Computed values

compound  symmetry  case  method  remark  result  measured
manganese hexafluorotitanate  R-3, #148  -  DFT-r2SCAN  -  maximum site-projected spin moment 4.584 Bohr magnetons  -
MnNiCa3O6  R-3c, #167  under biaxial strain of -2.4% in the (11-20) plane  TASK  not the ground state  maximum site-projected spin moment 2.945 Bohr magnetons  unstrained MnNiCa3O6 (R-3c): ordered moment 2.2 μB (for Mn, neutron powder diffraction)
Nd2CN2O2  P-3m1  -  DFT-HSE06  -  maximum site-projected spin moment 2.823 Bohr magnetons  -
U2O2Cl5  Cmmm, #65  -  LDA+U  -  maximum site-projected spin moment 1.214 Bohr magnetons  -
K2MnGeF6  R-3  -2% biaxial strain in the (0001) plane  DFT-HSE06  -  maximum site-projected spin moment 4.629 Bohr magnetons; energy difference ΔE with respect to the unstrained lattice 4.064 meV/atom; average in-plane stress (σ_xx + σ_yy)/2 (tensile > 0) -1.870 GPa  -
H4FeO2Cl2  C2/m  +3% uniaxial strain along [001], other dimensions held  DFT-PBEsol  -  maximum site-projected spin moment 3.544 Bohr magnetons; longitudinal stress in uniaxial tension (+) or compression (−) 1.352 GPa  -
Rh2O3(II)-type iron(III) oxide  -  under biaxial strain of -2.25% in the (100) plane  DFT-HSE06  -  maximum site-projected spin moment 4.258 Bohr magnetons  unstrained Fe2O3 (α, corundum, R-3c): ordered moment 5 μB (for Fe)
Fe2BiScO6  R3, #146  collinear AFM, moments changing sign from one (0001) plane to the next  DFT-PBEsol  -  maximum site-projected spin moment 3.419 Bohr magnetons; energy difference E − E(FM start) -191.2 meV per Fe atom  -
CaCoS2O8  C2/m  -1% uniaxial strain along [100]  DFT-HSE06  -  maximum site-projected spin moment 2.769 Bohr magnetons; energy difference ΔE with respect to the unstrained lattice 0.455 meV/atom; longitudinal stress in uniaxial tension (+) or compression (−) -0.782 GPa  -
Ce4Ba3O9  R3, #146  -  DFT-PBEsol  -  maximum site-projected spin moment 0.907 Bohr magnetons  -
IrRbCsCl4Br2  I-4m2, #119  under biaxial strain of +3.6% in the (001) plane  PBEsol+SOC  -  maximum site-projected spin moment 0.224 Bohr magnetons; maximum magnitude of the site-projected orbital moment 0.292 Bohr magnetons  -
OsRbF6  R-3m, #166  -  MS-B86bl  -  maximum site-projected spin moment 2.246 Bohr magnetons  -
ZnMnLa2As2S2  P-4m2, #115  under biaxial strain of +1% in the (100) plane  DFT (LDA)  -  maximum site-projected spin moment 3.498 Bohr magnetons  -
2H-cuprous chromite  -  under biaxial strain of -1.5% in the (0001) plane  PBEsol+SOC  -  maximum site-projected spin moment 2.798 Bohr magnetons; maximum magnitude of the site-projected orbital moment 0.028 Bohr magnetons  unstrained CuCrO2 (R-3m): ordered moment 2.8 μB (single crystal, for Cr, 5 K, neutron diffraction)
PbMn2Cl6  P-31m  -2% uniaxial strain along [0001]  DFT-HSE06  -  maximum site-projected spin moment 4.556 Bohr magnetons  -
Ga2MoNaF6  Fm-3m, #225  -  MS1  -  maximum site-projected spin moment 2.558 Bohr magnetons  -
C8H32B6CrO2  P21/c  at 1.5 GPa  rVV10  not the ground state; doubtful: a reported test of magnetic order or of stability may not show what is said of it  maximum site-projected spin moment 2.995 Bohr magnetons  -
V2WS2Se4  P3m1, #156  shear strain of +3% between the [11-20] and [1-100] directions  HSE06+D3(BJ)  -  maximum site-projected spin moment 1.242 Bohr magnetons  -
Mo2InGaO8  Imm2  -  DFT-HSE06  -  maximum site-projected spin moment 1.053 Bohr magnetons  -
Cr2Cu2SbS6  C2/m  spins up-up-down  DFT-HSE06  -  maximum site-projected spin moment 2.720 Bohr magnetons  -
Li3NpO4  Fmmm  -  PBEsol+SOC  -  maximum site-projected spin moment 1.803 Bohr magnetons; maximum magnitude of the site-projected orbital moment 1.488 Bohr magnetons  -
CsFeI3  P63/mmc  spins alternating (0001) planes  DFT-PBEsol  -  maximum site-projected spin moment 3.331 Bohr magnetons; energy difference E − E(FM start) 65.20 meV per Fe atom  -
cesium hexachlorouranate(IV)  P-3m1, #164  -  DFT-r2SCAN  -  maximum site-projected spin moment 2.046 Bohr magnetons  -
MoSbF6  R-3, #148  -  TASK  -  maximum site-projected spin moment 2.720 Bohr magnetons  -